PBEsol predicts that Ga3AlN4 [R3m] (-0.8% uniaxial strain along [11-20]) (remark: without LO-TO splitting) has a maximum zone-center phonon frequency (no LO-TO splitting) of 765 cm^-1. PBEsol gives Ag2 Ge1 Mg1 S2 Se2 [Fmm2] (remark: without LO-TO splitting) a maximum zone-center phonon frequency (no LO-TO splitting) of 341 cm^-1. PBEsol gives Cu3 S2 Tl1 [P-3m1] (remark: without LO-TO splitting) a maximum zone-center phonon frequency (no LO-TO splitting) of 434 cm^-1. PBEsol gives Ag2 B1 Ga1 S1 Se3 [P1] (remark: without LO-TO splitting) a maximum zone-center phonon frequency (no LO-TO splitting) of 602 cm^-1. MACE-MPA-0 (machine-learned potential) gives Al2 Ba1 O6 Zr1 [P-3m1] (remark: without LO-TO splitting) a maximum zone-center phonon frequency (no LO-TO splitting) of 914 cm^-1. PBEsol gives In3 Nb5 [Cmmm] (remark: without LO-TO splitting) a maximum zone-center phonon frequency (no LO-TO splitting) of 239 cm^-1. PBEsol predicts that Hf1 Sc2 Te4 [Cmmm] (remark: without LO-TO splitting) has a maximum zone-center phonon frequency (no LO-TO splitting) of 241 cm^-1. r2SCAN gives Cs2ScAlTe4 [C2] (+3% biaxial strain in the (001) plane) (remark: without LO-TO splitting) a maximum zone-center phonon frequency (no LO-TO splitting) of 340 cm^-1. PBEsol predicts that Nb1 W3 [Immm] (P = 8 GPa) (remark: without LO-TO splitting) has a maximum zone-center phonon frequency (no LO-TO splitting) of 275 cm^-1. r²SCAN+D3(BJ) predicts that S [Cmme] (P = 0.5 GPa) (remark: without LO-TO splitting) has a maximum zone-center phonon frequency (no LO-TO splitting) of 751 cm^-1. Measurements on S (Fddd) at ambient pressure find a highest zone-centre phonon of 477 cm⁻¹ (the highest of the modes with A_g symmetry, below 20 K, by vibrational spectroscopy). HSE06 predicts that Mg2C3 [C2/m] (remark: without LO-TO splitting) has a maximum zone-center phonon frequency (no LO-TO splitting) of 1745 cm^-1. PET-OMAD-S (machine-learned potential) gives ordered In0.2Ga0.8P0.8Sb0.2 [R3m] (remark: without LO-TO splitting) a maximum zone-center phonon frequency (no LO-TO splitting) of 362 cm^-1.